DFT results

NiAs-type BeTe (P6₃/mmc), pressurized to 10 GPa | r2SCAN | atomic volume: 17.3 Å3/atom
H4GeNI3 (R3) | r2SCAN+rVV10 (remark: doubtful: it relaxed to a cell whose proportions differ from the given one's by over 8%) | heat of formation: -0.54 eV atom⁻¹
ZrW2C2 (Immm) | HSE06 | density of states within about 0.2 eV of the Fermi energy: 0.368 states/eV per atom
rhombohedral Pt₂Ge₃Se₅ (R3̄m) | PET-MAD-S 1.6 (machine-learned potential) | atomic volume: 19.9 Å3/atom
monoclinic WNbTe₅ (P2₁/m) | HSE06 | density of states within about 0.4 eV of the Fermi energy: 0.268 states/eV per atom
Pb2SnSe3 (P-3m1) | PBEsol | atomic volume: 27.7 Å3/atom
LaY2RhPd2Si3 (Amm2) | LDA | heat of formation: -0.95 eV atom⁻¹
TiO₂(B), [001], [010] shear strain component = +4.5% | Buckingham (force field) | strain energy: 2.718 meV atom⁻¹ | shear stress: 1.649 GPa
monoclinic BiO₂ (C2/c), +2% biaxial strain parallel to (001) | HSE06 | calculated direct band gap: 2.130 eV [lab value: unstrained BiO2 (C2/c): optical gap = 2.0 eV (at an unstated temperature)]
Ir3RuO8 (Immm), +2% uniaxial strain along [100] | HSE06 | atomic volume: 10.5 Å3/atom
C6H2Br2N2O (P212121), at 4 GPa | PET-OMat-S+D3(BJ) (machine-learned potential) (remark: without LO-TO splitting) | highest Γ-point phonon frequency: 3194 1/cm
monoclinic Al₅AgIrY (C2/m), +1% strain applied along the [010] axis | SevenNet-0 (machine-learned potential) | strain energy: 0.383 meV atom⁻¹ | uniaxial tensile stress (negative in compression): 0.693 GPa
Fe2OsB3 (R32) | r2SCAN | ρ: 10.41 g/cc | ⟨dNN⟩: 2.049 angstrom | unit-cell edge length a: 4.733 angstrom | unit-cell edge length c: 8.245 angstrom | average distance from the Os site to its 6 nearest neighbors: 2.121 angstrom
B1 InN | HSE06 | heat of formation: 0.28 eV atom⁻¹ [lab value: InN (P63mc): formation enthalpy = -17 kJ/mol]
3R-WS₂ | LDA | conduction-band effective mass: 0.55 m0
Fe7Mn3 (P3m1), +2.25% shear strain between [0001] and [11-20] | PET-OMat-S (machine-learned potential) | strain energy: 1.808 meV atom⁻¹ | shear stress: 2.472 GPa